La2Ir4Ga3Al (P-4m2); r2SCAN; cell volume per atom 18.9 Å³ per atom
BaBiMgF₇ (P2₁/c); r2SCAN; cell volume per atom 14.7 Å³ per atom
LaBi₇Ti₆O₂₄ (P1); r2SCAN; cell volume per atom 12.9 Å³ per atom
Y₅Pd₂Ga (I4/mcm); r2SCAN; cell volume per atom 25.1 Å³ per atom
SrPd₃P (P4/nmm); r2SCAN; cell volume per atom 18.6 Å³ per atom
NiAu2Zn (P4mm); r2SCAN; cell volume per atom 14.6 Å³ per atom
Au₃Ge₄ (C2/m); r2SCAN; cell volume per atom 20.0 Å³ per atom
La₂MnPt₄Sn₃ (P4̄m2); r2SCAN; cell volume per atom 22.2 Å³ per atom
Ba2SrSnS4 (Imma); r2SCAN+rVV10; cell volume per atom 29.2 Å³ per atom
FePt₅P (P4/mmm); r2SCAN; cell volume per atom 14.9 Å³ per atom
Hf₂PdP₂ (P6₃/mmc); r2SCAN; cell volume per atom 16.9 Å³ per atom
K₂HfZr₂S₆ (C2/m); r2SCAN; cell volume per atom 24.2 Å³ per atom
Li2BiInSe4 (P2/m); r2SCAN; cell volume per atom 23.0 Å³ per atom
Sr₃RhAu (P2₁/c); r2SCAN; cell volume per atom 31.6 Å³ per atom
Na₂OsO₅(O₂) (P2₁); r2SCAN; cell volume per atom 16.5 Å³ per atom
Sm₃TiSb₅ (P6₃/mcm); r2SCAN+rVV10; cell volume per atom 25.8 Å³ per atom [experiment: volume 25.49 Å³/atom (295 K, diffraction)]
BaCa6Mg2 (C2/m); r2SCAN; cell volume per atom 40.5 Å³ per atom
C₁₂H₃₂Au₂Cl₈N₂O₆ (P1̄); r2SCAN+rVV10; cell volume per atom 10.7 Å³ per atom
K₂Sc₂Bi₂S (I4/mmm); r2SCAN+rVV10; cell volume per atom 30.9 Å³ per atom
Ce₅V₂O₁₂ (P1); r2SCAN+U; cell volume per atom 14.0 Å³ per atom
Y₄PdGa₃ (Pmm2); r2SCAN; cell volume per atom 23.5 Å³ per atom
Cs3SrSn2Cl9 (P-3m1); r2SCAN+rVV10; cell volume per atom 34.5 Å³ per atom
PuPb₂ (I4₁/amd); r2SCAN; cell volume per atom 28.9 Å³ per atom
MnFeSn (Cmcm); r2SCAN; cell volume per atom 16.0 Å³ per atom
V₄O₃F₉ (P1); r2SCAN+U; cell volume per atom 12.5 Å³ per atom
RaTiSi₂O₇ (P1̄); r2SCAN; cell volume per atom 13.8 Å³ per atom
LuFe₆Ge₆ (P6/mmm); r2SCAN; cell volume per atom 14.1 Å³ per atom
La₂Cu₅Zn₁₂ (R3̄m); r2SCAN; cell volume per atom 15.6 Å³ per atom
Ba₂CaO₂Cl₂ (I4/mmm); r2SCAN; cell volume per atom 22.6 Å³ per atom
Y2PdSn (Amm2); r2SCAN; cell volume per atom 25.2 Å³ per atom
Cu₈O₇ (I4̄m2); r2SCAN+U; cell volume per atom 11.2 Å³ per atom
Sc₂Ag₃Ga₂ (Cmmm); r2SCAN; cell volume per atom 18.2 Å³ per atom